We ran HSE on a (10-11) film of Y4Rh2Au (about 12 Å thick (on the ordered crystal's own axes), with La for the outermost Y) and found that its theoretical energy band gap is 0.00 eV. When the (11-20) surface of RbFeO6I (space group P312) (5.0 Å film) is calculated with vdW-DF-cx, the valence band maximum below the vacuum level is 6.26 eV. We ran r²SCAN on the neutral Zn vacancy (site 2 of 2) in CuHf4Zn3 (space group P4/mmm) (32-atom supercell) and found that its density of states N(E) averaged over approximately E_F ± 0.4 eV is 0.760 states/eV per atom. When In substituting for Mg (next to 2 Ag, 9 Mg and 3 Rh) in Mg3RhAg (space group C2/c) (1 in 18) is calculated with GGA-PBEsol, the energy of substitution is -0.10 eV. We ran DD-r²SCANH on Cl3Li6N (space group P-3m1) and found that its theoretical widest gap in the density of states around E_F is 4.348 eV and its theoretical electronic gap between occupied and empty levels is 4.348 eV. We ran r²SCAN on a neutral Ni vacancy in Sc2RuNi (space group Fm-3m) (32-atom cell, from the pure elements) and found that its formation energy is 1.52 eV. When a (001)-oriented Co4Ir3 surface (space group P-1) (d_slab = 11.6 Å) is calculated with HSE (remark: doubtful: it includes the strain energy of another functional's geometry), the specific surface energy is 1.63 J/m2. We ran vdW-DF3-opt1 on Ag2TeS (space group Cmc21) (remark: doubtful: it includes the strain energy of another functional's geometry) and found that its formation enthalpy is -0.01 eV per atom. We ran LDA on Mo4MnB2Si (space group Fmmm) (remark: not the ground state) and found that its density of states N(E) averaged over approximately E_F ± 0.4 eV is 0.618 states/eV per atom, its spin polarisation near the Fermi level is 15.05 % and its max. atomic spin moment m_s is 2.221 μB. When Ag4Ge3SnSr2 (space group P-4m2) is calculated with HSEsol, the density of states N(E) averaged over approximately E_F ± 0.4 eV is 0.357 states/eV per atom. When RaGa2Br6 (space group R3) is calculated with r²SCAN+D3(BJ), the conduction-band effective mass is 1.30 m_e. We ran PBEsol+DMFT on a (010)-oriented Cs2PdSb2 surface (space group Cmcm) (d_slab = 7.5 Å) and found that its theoretical energy band gap is 1.24 eV. When CaO3Zr (space group Cmcm) is calculated with LDA, the conduction-band effective mass is 0.77 m_e. When Mg3Pd4Al2 (space group P-3m1) is calculated with HSE, the theoretical energy band gap is 0.00 eV. We ran LDA on Ge substituting for N in Cu3N (space group Pm-3m) (1/8 substitution) and found that its theoretical electronic gap between occupied and empty levels is 0.000 eV. When Cl substituting for O in F4K2O2Ru (space group C2/m) (1/8 substitution) is calculated with r²SCAN+rVV10, the total magnetic moment per cell is 3 μB. We ran r²SCAN on a (100)-oriented Nb3Ru5Ti2 surface (space group C2/m) (d_slab = 19.4 Å) and found that its density of states N(E) averaged over approximately E_F ± 0.2 eV is 0.672 states/eV per atom. We ran r²SCAN+D3(BJ) on a sheet of BSeTa (space group R-3m) (1L) and found that its formation enthalpy is -0.83 eV per atom. When the neutral S vacancy (site 3 of 3) in MoS6Se2W3 (space group P-6m2) (36-atom supercell) is calculated with LDA, the theoretical widest gap in the density of states around E_F is 0.454 eV and the theoretical electronic gap between occupied and empty levels is 0.000 eV. When Bi2Li3Nd (space group P-3m1) is calculated with r²SCAN, the V/N is 24.2 Å³ per atom. When Bi2Li3Nd (P-3m1) is measured, the volume is 23.26 Å³/atom (200 K, diffraction). When O5PbSr3 (space group P-43m) is calculated with WC (remark: doubtful: it includes the strain energy of another functional's geometry), the formation enthalpy is -2.19 eV per atom. When a (111) film of Br6Cs2Mn (~12 Å thick, indexed on the ordered crystal's axes, outermost Cs replaced by Tl) is calculated with GGA-PBEsol, the electron affinity (EA) is 5.71 eV. When NiAu2 (space group C2/m) is calculated with HSE (remark: doubtful: it includes the strain energy of another functional's geometry), the formation enthalpy is -0.02 eV per atom. When a (11-20)-oriented CoFeMnNi surface (space group P3m1) (d_slab = 3.7 Å) is calculated with HSE, the net magnetization is 2.51 μB/atom. When HfV2MoO6 (space group R3) is calculated with HSE (remark: doubtful), the theoretical widest gap in the density of states around E_F is 1.058 eV, the theoretical electronic gap between occupied and empty levels is 1.058 eV and the max. atomic spin moment m_s is 2.311 μB. When As3Fe2Ge8P5 (space group P1) is calculated with PET-OMat-S (machine-learned potential), the V/N is 18.6 Å³ per atom. We ran GGA-PBEsol on a (001)-oriented CaCo4In6 surface (space group I-42m) (d_slab = 9.5 Å) and found that its specific surface energy is 1.41 J/m2. We ran r²SCAN on the neutral Bi vacancy (site 1 of 2) in Bi2KRbSn2 (space group P3m1) (24-atom supercell) (remark: doubtful: the moment doesn't fit the electron count, so bands are partly filled on this k-mesh) and found that its total magnetic moment per cell is 1.111 μB and its max. atomic spin moment m_s is 0.149 μB. When the neutral Mn vacancy in CoIr2Mn (space group P4/mmm) (32-atom supercell) is calculated with r²SCAN+rVV10, the density of states N(E) averaged over approximately E_F ± 0.4 eV is 1.059 states/eV per atom, the spin polarisation near the Fermi level is 11.36 %, the total magnetic moment per cell is 36.91 μB and the max. atomic spin moment m_s is 3.433 μB. When a (10-11)-oriented Cu3Ge surface (space group P6_3/mmc) (d_slab = 12.2 Å) is calculated with PBEsol+D3(BJ), the density of states N(E) averaged over approximately E_F ± 0.2 eV is 0.313 states/eV per atom. We ran LDA on the (110) surface of Pt (space group I4/mmm) (16.6 Å film) and found that its density of states N(E) averaged over approximately E_F ± 0.2 eV is 1.223 states/eV per atom. When Li substituting for Bi in Bi2O2Te (space group I4/mmm) (1/10 substitution) is calculated with GGA-PBEsol, the density of states N(E) averaged over approximately E_F ± 0.4 eV is 0.225 states/eV per atom.